Computed values

FeW7Se16 (P-6m2) | r2SCAN meta-GGA | volume 21.8 Å³ per atom
BaAlGeN3 (Pmn21) | HSE06 hybrid DFT | volume 13.6 Å³ per atom
Ruddlesden-Popper strontium orthotitanate (I4/mmm) | r²SCANh | volume 13.5 Å³ per atom; vs experimental value: volume = 13.58 Å³/atom (diffraction)
KSi3P3 (Pbam) | r²SCAN+rVV10 | volume 23.1 Å³ per atom
monoclinic SnMg₁₆Si₇O₃₂ (Cm) | r²SCAN0 | volume 9.5 Å³ per atom
rhombohedral Mo₃W₃Te₈ (R3) | r2SCAN meta-GGA | volume 26.6 Å³ per atom
Zn2SbN3 (Imm2) | r²SCAN+rVV10 | volume 12.8 Å³ per atom
tetragonal ReV₂ (P4₂/mnm) | r2SCAN meta-GGA | volume 14.1 Å³ per atom
tetragonal Ag₂SrO₂ (I4₁/amd) | r2SCAN meta-GGA | volume 16.7 Å³ per atom
cubic PbMnRh₂ (Fm3̄m) | r2SCAN meta-GGA | volume 16.1 Å³ per atom; vs experimental value: volume = 15.87 Å³/atom (diffraction)
orthorhombic AlGaAs₂ (Pna2₁) | r2SCAN meta-GGA | volume 22.8 Å³ per atom
monoclinic AlNiF₇ (P2₁) | r²SCAN+rVV10 | volume 11.1 Å³ per atom
Hf3Ti3BTe2 (P-62m) | r2SCAN meta-GGA | volume 18.0 Å³ per atom
Th2Ir2Pt4Ga (C2) | r2SCAN meta-GGA | volume 18.7 Å³ per atom
monoclinic Pd₃Mg₉Sr (C2/m) | r2SCAN meta-GGA | volume 20.7 Å³ per atom
orthorhombic Co₃Sc₂Si₄ (Cmce) | r2SCAN meta-GGA | volume 13.2 Å³ per atom